DFT results

Within DFT (PBE), orthorhombic ordered Mg$_{0.5}$Zn$_{0.5}$O (No. 65) is found to have a calculated lowest direct band-gap energy E$_{dir}$ of 2.077 eV. In the lab, Mg0.5Zn0.5O (alloy, P63mc) shows a band gap of 4.5 eV (film).
wurtzite GaAs was studied in PBE+D3(BJ), where its calculated lowest direct band-gap energy E$_{dir}$ equals 0.477 eV. Experiment gives GaAs (cubic, F-43m) a band gap of 1.4 eV (298 K).
Within HSE06+D3(BJ), chalcopyrite CuGaSe$_{2}$(110) (5.9 Å thick film) is found to have a calculated lowest direct band-gap energy E$_{dir}$ of 1.832 eV. When bulk CuGaSe2 (I-42d) is measured, the band gap is 1.68 eV (bulk).
A thin (001)-oriented layer of SnO$_{2}$ (~8 Å thick, outermost Sn replaced by Si) was studied in HSE06 hybrid DFT, where its calculated lowest direct band-gap energy E$_{dir}$ equals 2.055 eV.
A free-standing 2D crystal of α-GeSe (2 layers thick) was studied in optB86b-vdW, where its calculated lowest direct band-gap energy E$_{dir}$ equals 1.000 eV. In experiments on GeSe (Pnma), the smallest direct gap is 1.52 eV (nanostructure, 4 layers, diffuse reflectance).
layered α-LiAlO$_{2}$ was studied in HSE06@PBE, where its calculated lowest direct band-gap energy E$_{dir}$ equals 8.423 eV.
Within HSE06@PBE, a free-standing 2D crystal of tetragonal LiOH (No. 129) (2 layers thick) is found to have a calculated lowest direct band-gap energy E$_{dir}$ of 5.561 eV.
The (11-20) surface of In2GaP3 (P3m1) (8.1 Å film) was studied in HSE06@PBE, where its calculated lowest direct band-gap energy E$_{dir}$ equals 2.170 eV.